Cs2PtI6 (cesium platinum iodide) (Fm-3m, #225), substitutional Ba on the Cs site (Ba_Cs), 12.5% Ba by r²SCAN => cell parameter a 11.44 Å, average of the 12 shortest interatomic distances from the doping site 3.906 Å, volume change per atom -3.209 %
Mn5Si3-type Zr5Si3 (P63/mcm), As substituting for Si, 1 in 12 by r²SCAN => cell parameter a 7.997 Å, lattice constant c 5.572 Å, average of the 11 shortest interatomic distances from the doping site 2.953 Å, volume change per atom 0.064 %
GaAlGe, (110) film, about 11 Å thick (on the ordered crystal's own axes) by GGA-PBEsol => cell parameter a 4.385 Å, cell parameter along the b axis 6.201 Å, average nearest-neighbor distance ⟨dNN⟩ 2.670 Å, vertical distance between the top and bottom atoms 9.130 Å
Hf2TiIrO8 (hafnium titanium iridium oxide) (Cmm2, #35) by r²SCAN => cell parameter a 6.655 Å, cell parameter along the b axis 6.729 Å, lattice constant c 6.209 Å, mass density 8.660 g/cc, average nearest-neighbor distance ⟨dNN⟩ 1.993 Å, closest atom–atom distance 1.949 Å
In5AlAs2Sb4 (Pm) by r²SCAN => cell parameter a 7.765 Å, cell parameter along the b axis 4.486 Å, lattice constant c 10.98 Å
CaIrAl4Si2 (calcium iridium aluminum silicide) (P4/mmm, #123), substitutional Mg on the Ca site (Mg_Ca), 1 in 4 by r²SCAN => cell parameter a 4.116 Å, lattice constant c 8.419 Å, average of the 16 shortest interatomic distances from the doping site 3.280 Å, volume change per atom -0.700 %
CaPS3, isolated sheet by r²SCAN => cell parameter a 6.529 Å, vertical distance between the top and bottom atoms 3.342 Å
intermetallic Sc3Zn2Ga (P-3m1, #164) by r²SCAN => cell parameter a 4.710 Å, lattice constant c 5.778 Å
Sn2Si5 (C2/m), B substituting for Si (site 2 of 5), 1 in 30 by r²SCAN => cell parameter a 6.996 Å, cell parameter along the b axis 4.040 Å, lattice constant c 23.43 Å, average of the 4 shortest interatomic distances from the doping site 2.214 Å, volume change per atom -2.047 %
ordered Sn0.125Si0.875 (P21/m, #11) by r²SCAN => cell parameter a 6.857 Å, cell parameter along the b axis 3.902 Å, lattice constant c 13.15 Å, ∠(a, c) of the conventional cell 99.96 °
stannite Cu2HgGeS4 (I-42m) by r²SCAN => cell parameter a 5.507 Å, lattice constant c 10.49 Å [lab value: a = 5.49, c = 10.55 Å (stannite, 300 K)]
InGa3Al2As6 (indium gallium aluminum arsenide) (P1, #1), substitutional Si on the As site (Si_As) (site 6 of 6), 1 in 12 by r²SCAN => cell parameter a 4.049 Å, cell parameter along the b axis 7.041 Å, lattice constant c 10.77 Å, average of the 4 shortest interatomic distances from the doping site 2.423 Å, volume change per atom 0.094 %
ordered Cd0.25Zn0.75S0.75Se0.25 (Amm2, #38), substitutional Sb on the S site (Sb_S) (next to 4 Zn), 1 in 12 by r²SCAN => cell parameter a 3.943 Å, cell parameter along the b axis 7.889 Å, lattice constant c 11.42 Å, average of the 4 shortest interatomic distances from the doping site 2.604 Å, volume change per atom 2.175 %
intermetallic Zr4NbZn5 (P4/mmm, #123) by r²SCAN => cell parameter a 3.373 Å, lattice constant c 15.70 Å
ZnCdTe2 (R3m), In substituting for Zn, 1 in 7 by r²SCAN => cell parameter a 4.527 Å, lattice constant c 22.11 Å, average of the 4 shortest interatomic distances from the doping site 2.953 Å, volume change per atom 2.744 %
ordered AgTe0.5S1.5 (Cc, #9) by HSE => cell parameter a 6.856 Å, cell parameter along the b axis 11.66 Å, lattice constant c 8.013 Å, mass density 4.991 g/cc, average nearest-neighbor distance ⟨dNN⟩ 2.423 Å, ∠(a, c) of the conventional cell 114.0 ° [lab value: a = 6.783, b = 11.567, c = 7.693 Å (single crystal, 300 K, single-crystal X-ray diffraction, on the paper's own axes)]
TaPt3S4Se4 (P3m1), I substituting for S (site 4 of 4), 1 in 12 by r2SCAN+D3(BJ) => cell parameter a 3.609 Å, lattice constant c 22.18 Å, average of the 3 shortest interatomic distances from the doping site 2.987 Å, volume change per atom 2.119 %
intermetallic SrPtGa (P63/mmc, #194), substitutional Cd on the Ga site (Cd_Ga), 1 in 8 by r²SCAN => cell parameter a 4.378 Å, lattice constant c 8.775 Å, average of the 3 shortest interatomic distances from the doping site 2.697 Å, volume change per atom 0.516 %
intermetallic Pt13Ni3 (Amm2, #38) by GGA-PBEsol => cell parameter a 7.683 Å, cell parameter along the b axis 7.696 Å, lattice constant c 7.738 Å
VNi12Sb3 (P4/mmm), Al substituting for Ni (site 5 of 5), 4.17% Al by r²SCAN => cell parameter a 3.654 Å, lattice constant c 14.77 Å, average of the 12 shortest interatomic distances from the doping site 2.633 Å, volume change per atom 1.343 %
intermetallic Pt2In3 (P-3m1, #164), substitutional Zr on the In site (Zr_In) (6-fold site), 1 in 18 by r²SCAN => cell parameter a 4.586 Å, lattice constant c 5.569 Å, average of the 6 shortest interatomic distances from the doping site 2.772 Å, volume change per atom 0.487 %
ordered LaCuGe0.5Sn0.5 (P-6m2, #187) by r²SCAN => cell parameter a 4.437 Å, lattice constant c 8.321 Å, mass density 6.979 g/cc, average nearest-neighbor distance ⟨dNN⟩ 2.790 Å, closest atom–atom distance 2.562 Å
intermetallic ZrPtAl (P-62c, #190) by r²SCAN => cell parameter a 7.053 Å, lattice constant c 7.409 Å
LiGaSi (lithium gallium silicide) (F-43m, #216) by r²SCAN => cell parameter a 5.830 Å [lab value: a = 6.091 Å (diffraction)]